Calculated properties

CeGe7O16 in No. 5 by HSE06 => calculated minimum direct band gap 4.43 eV, calculated density 3.58 g/cm3, formation energy ΔE$_{cp}$ relative to the most competing phases 69 meV/atom
Zn$_{3}$TeO$_{6}$ in #148 by HSE06 => calculated minimum direct band gap 3.50 eV
zircon-type LuVO4 in I41/amd by HSE06 => calculated minimum direct band gap 4.48 eV [expt.: band gap = 3.87 eV (luminescence excitation spectra)]
GdGaO3 in Pnma by HSE06 => calculated minimum direct band gap 5.67 eV
As$_{4}$SeS$_{2}$ in #62 by HSE06 => calculated minimum direct band gap 2.56 eV
sodalite-type Ca$_{4}$Al$_{6}$O$_{13}$ by HSE06 => calculated minimum direct band gap 5.58 eV, calculated density 2.59 g/cm3, formation energy ΔE$_{cp}$ relative to the most competing phases 19 meV/atom [expt.: density = 2.5 g/cm³ (sodalite type, single crystal, directly measured density)]
CaCN$_{2}$ in #194 by HSE06 => calculated minimum direct band gap 4.84 eV
chalcopyrite AgInSe$_{2}$ in #122 by r²SCANh => calculated minimum direct band gap 0.97 eV, calculated SOC-corrected band gap 0.92 eV, calculated density 5.65 g/cm3, formation energy ΔE$_{cp}$ relative to the most competing phases -41 meV/atom [expt.: band gap = 1.2 eV (chalcopyrite, 298 K), band gap = 1.2 eV (chalcopyrite, direct), density = 5.81 g/cm³ (chalcopyrite, X-ray)]
Na2(BH4)Cl in P4/nbm by HSE06 => calculated minimum direct band gap 7.31 eV
ZnCN$_{2}$ in #119 by HSE06 => calculated minimum direct band gap 4.96 eV
layered LiFeO2 in R-3m by r²SCAN+U => calculated minimum direct band gap 2.04 eV
Hf2N2Po in C2/c by HSE06 => calculated minimum direct band gap 1.55 eV, calculated SOC-corrected band gap 1.08 eV
La$_{4}$Bi$_{2}$O$_{9}$ in #1 by HSE06 => calculated minimum direct band gap 3.83 eV
YB3O6 in P1 by HSE06 => calculated minimum direct band gap 7.14 eV
InAlOTe$_{2}$ in #8 by HSE06 => calculated minimum direct band gap 2.66 eV, calculated SOC-corrected band gap 2.36 eV
Be3WN4 in P-43m by HSE06 => calculated minimum direct band gap 4.51 eV, calculated density 6.25 g/cm3, formation energy ΔE$_{cp}$ relative to the most competing phases 68 meV/atom